Computed values

GW (G₀W₀@PBE) run on B2AsSb [#115], -1% (001) biaxial strain finished: calculated bandgap = 1.17 eV
r²SCAN run on α-hafnium, +2% uniaxial strain parallel to [11-20] finished: density of states within about 0.2 eV of the Fermi energy = 0.667 states/eV per atom, avg. Fermi velocity vF = 4.656 10⁵ m/s, ΔE vs. the undeformed cell = 3.863 meV per atom, σ (uniaxial, tension positive) = 2.805 GPa
HSE run on YSc6InN8 [#65], +4.5% (001) biaxial strain finished: calculated bandgap = 1.33 eV
PET-MAD-S 1.6 (machine-learned potential) run on BaSnN3 [#221], under 6 GPa finished: mean atomic volume = 14.6 Å³ per atom
GGA-PBEsol run on Ba3Pb3P4S16 [#12], with the lattice vectors of Ba3Pb3V4S16 finished: calculated direct gap Eg,dir = 1.274 eV
PET-OMat-S (machine-learned potential) run on yttrium orthoaluminate [#167], -1.2% uniaxial strain parallel to [0001] finished: mean atomic volume = 10.3 Å³ per atom [experimental value: unstrained YAlO3 (P63/mmc): volume = 12.34 Å³/atom (diffraction)]
r²SCAN run on Ni2AsBr [P-6m2], at 15 GPa (remark: doubtful: it relaxed to a cell whose proportions differ from the given one's by over 8%) finished: density of states within about 0.2 eV of the Fermi energy = 0.627 states/eV per atom, avg. Fermi velocity vF = 3.653 10⁵ m/s
PBE+D3(BJ) run on Mg4H2O5 [#164] finished: a-axis length = 3.029 Å, c-axis lattice parameter = 11.92 Å, mass per unit volume = 3.143 g/cm³, average distance from each atom to its closest neighbor = 1.694 Å, distance from magnesium to the closest atom in its first coordination shell = 2.047 Å, d_max from Mg to its first coordination shell = 2.131 Å